Simulation summary

DFT-PBE predicts that rhombohedral magnesium metasilicate (MgSiO3) (R32) (ε_[1-100] = -2.4%, uniaxial) has a volume of 8.8 Å³ per atom. Experiment gives unstrained MgSiO3 (Pbca) a volume of 10.39 Å³/atom (diffraction).
DFT-PBE predicts that cubic VAg3 (Pm-3m) (ε_[111] = +0.5%, uniaxial) has a volume of 17.7 Å³ per atom.
DFT-PBE predicts that antifluorite magnesium plumbide (ε_[110] = +1%, uniaxial) has a volume of 28.0 Å³ per atom. Experimentally, unstrained Mg2Pb (Fm-3m) has a volume of 26.62 Å³/atom (diffraction).
r²SCAN+rVV10 predicts that PbSnO2 (Cmc21) has a volume of 17.9 Å³ per atom.
DFT-PBE predicts that hexagonal Ba3PBi (P63/mmc) has a volume of 42.7 Å³ per atom.
DFT-PBE predicts that rhombohedral KBe2BO3Cl2 (R32) has a volume of 16.8 Å³ per atom.
DFT-PBEsol gives orthorhombic Fe2CoPt2Ir3 (Pmm2) ((010) biaxial strain, ε = -1%) a volume of 13.1 Å³ per atom.
PET-OMAD-S (machine-learned potential) predicts that orthorhombic Cs2TeSe2 (Cmc21) (ε_[010] = -0.8%, uniaxial) has a volume of 36.2 Å³ per atom.